Calculated properties

| Compound | Symmetry | Case | experimental value | Method | Remark | Result |
|---|---|---|---|---|---|---|
| BiSbSeTe₂ | P1 | neutral antimony antisite on the bismuth site (Sb_Bi) (next to 4 Se and 2 Te), 30-atom simulation cell, with respect to the elemental phases | - | SevenNet-l3i5+D3(BJ) (machine-learned potential) | - | formation energy 0.34 eV |
| Bi₂Sb₂STe₅ | Pm | nanosheet, 3-layer-thick film | - | HSE06@PBE | - | calculated band-gap energy 0.60 eV |
| CuAu-ordered GaAlAs2 | P-4m2 | Ge substituting for As, 1 in 16 | - | PW91 | doubtful: it includes the strain energy of another functional's geometry | energy of substitution 1.44 eV |
| NbTaY₂O₈ | C2 | - | - | HSE06@PBE | - | calculated largest spacing between adjacent energy levels near the Fermi level 5.641 eV; calculated HOMO-LUMO energy gap ΔEHL 5.641 eV |
| ordered Sn₀.₂₅Ge₀.₇₅ | Fmm2 | - | - | GFN1-xTB (tight binding) | - | arithmetic mean of the Voigt and Reuss shear moduli 19.90 GPa; Hill-averaged Young's modulus 54.15 GPa; Hill-averaged Poisson ratio 0.360; empirical-model Hv 3.005 GPa; speed of sound (longitudinal, polycrystalline) 4.215 km/s; S-wave velocity of the polycrystalline material 1.970 km/s |
| ZrTiTe4 | P2/m | sheet, 3 layers | - | PBE+D3(BJ) | - | workfunction 4.88 eV |
| beta-Ge3N4 | P63/m | (0001) surface, 4.6 Å film | - | DFT (LDA) | - | ionisation energy 6.39 eV |
| ordered GaTe₀.₅Se₀.₅ | Cm | nanosheet, 3-layer-thick film | - | PBE+D3(BJ) | - | ⟨dNN⟩ 2.520 Å; thickness between the outermost atoms 14.43 Å |
| ordered SnS₁.₅Se₀.₅ | P3m1 | substitutional vanadium impurity at the tin site (next to 3 S and 3 Se), site fraction 1/8 | - | MACE-MPA-0+D3(BJ) (machine-learned potential) | - | energy of substitution -0.52 eV |
| (001) B1 InAs surface | - | 14.4 Å thick layer | InAs (F-43m): surface energy = 0.43 J/m² (single crystal, (110) face, indentation) | MACE-MPA-0 (machine-learned potential) | - | E_surf 0.29 J m-2 |
| h-MgO | P63/mmc | (11-20) surface, 7.0 Å film | - | DFT-PBE | - | ⟨dNN⟩ 1.994 Å; z_max − z_min of the slab's atomic positions 5.283 Å; separation of the closest pair of atoms 1.981 Å |
| (110) Sn₄Pt surface | Ccce | 5.6 Å thick layer | - | DFT-PBEsol | - | ⟨dNN⟩ 2.674 Å; z_max − z_min of the slab's atomic positions 4.690 Å; separation of the closest pair of atoms 2.651 Å |
| CsSrBr2Cl | Pm | - | - | LAK | doubtful: the cell and its end members may not have kept one structure | ΔH_mix relative to CsSrCl₃ (Cm) and CsSrBr₃ (Cm) -1.652 meV atom⁻¹ |
| Mg3ZnO4 | Pm-3m | - | - | DFT-r2SCAN | - | ΔHf -2.61 eV per atom |
| TaZrSi₂ | R3̄m | neutral hydrogen interstitial (Hᵢ), 28-atom simulation cell, with respect to the elemental phases | - | PET-OMAD-S (machine-learned potential) | - | formation energy 0.28 eV |
| CuIrBeLi | F4̄3m | - | - | DFT (LDA) | - | near-Fermi-level density of states (DOS, window half-width ≈ 0.4 eV) 0.260 states/eV per atom |
| Al₂Ga₂InAs₅ | Cm | neutral vacancy on the aluminum sublattice (V_Al) (site 1 of 2), 30-atom simulation cell | - | LAK | doubtful: the moment doesn't fit the electron count, so bands are partly filled on this k-mesh | M_tot per cell 1.667 μ_B; largest local magnetic moment (spin contribution) 0.229 μ_B |
| Si₃C | P4̄m2 | substitutional boron impurity at the carbon site (B_C), site fraction 1/8 | - | DFT-r2SCAN | - | energy of substitution -0.43 eV |
| ordered Ge₀.₂₅Si₀.₇₅ | P3m1 | substitutional phosphorus impurity at the silicon site (P_Si) (site 5 of 9), site fraction 1/27 | - | DFT-PBEsol | - | calculated largest spacing between adjacent energy levels near the Fermi level 0.293 eV; calculated HOMO-LUMO energy gap ΔEHL 0.000 eV |
| (112̄0) Al₂InNP₂ surface | P3m1 | 3.7 Å thick layer | - | PBEsol+D3(BJ) | doubtful: it includes the strain energy of another functional's geometry | E_surf 0.57 J m-2 |
| TiPS₃ | R3̄ | nanosheet, 3-layer-thick film | - | PBE+D3(BJ) | - | workfunction 4.23 eV |
| (112̄0) A-type Y₂O₃ surface | P3̄m1 | 7.3 Å thick layer | - | DFT-PBE | - | ionisation energy 4.33 eV |
| perovskite AlTi₃C | - | substitutional hafnium impurity at the titanium site (Hf_Ti), site fraction 1/24 | - | DFT-PBEsol | - | near-Fermi-level density of states (DOS, window half-width ≈ 0.4 eV) 0.642 states/eV per atom |
| Ni₂PtCoFe₄ | P4/mmm | substitutional boron impurity at the nickel site (B_Ni) (next to 8 Fe and 4 Pt), site fraction 1/8 | - | DFT-PBEsol | - | lattice parameter a 3.524 Å; lattice constant c 7.279 Å; average of the 12 shortest interatomic distances from the doping site 2.530 Å; volume change per atom -1.269 % |
| Na3OCl | Pm-3m | neutral Li interstitial, 35-atom cell, from the pure elements | - | DFT (LDA) | - | formation energy 1.34 eV |
| AlScInN₃ | P3m1 | - | - | DFT-r2SCAN | - | lattice parameter a 3.129 Å; lattice constant c 7.645 Å |
| Zr2PdZn | P4/mmm | (110) surface, 7.1 Å film | - | DFT-PBE | - | calculated band-gap energy 0.00 eV |
| LuKS₂ | R3̄m | substitutional strontium impurity at the potassium site (Sr_K), 14.3% Sr-doped | LuKS2 (R-3m): optical gap = 4.03 eV (at room temperature, by photoluminescence excitation, on Eu-doped single-crystalline platelets) | PBE0 | - | calculated largest spacing between adjacent energy levels near the Fermi level 2.835 eV; calculated HOMO-LUMO energy gap ΔEHL 0.317 eV; M_tot per cell 1 μ_B; largest local magnetic moment (spin contribution) 0.061 μ_B |
| Sb₄AsTe₄Br | Cm | - | - | vdW-DF-cx | doubtful: the gap is so narrow that the bands may be inverted | hole eff. mass (directional harmonic avg.) 0.152 mₑ |
| (110) CuNiSe₂S₂ surface | P2/m | 11.6 Å thick layer | - | DFT (LDA) | doubtful: it includes the strain energy of another functional's geometry | E_surf 0.45 J m-2 |
| ZnMgCd₂Cl₈ | - | nanosheet | - | DFT-PBE | - | E_mix (reference: CdZnCl₄ and CdMgCl₄ sheets of the same type) 0.673 meV atom⁻¹ |
| NbNiSi | F-43m | Co substituting for Ni, 25% Co | - | DFT-r2SCAN | - | near-Fermi-level density of states (DOS, window half-width ≈ 0.4 eV) 0.656 states/eV per atom |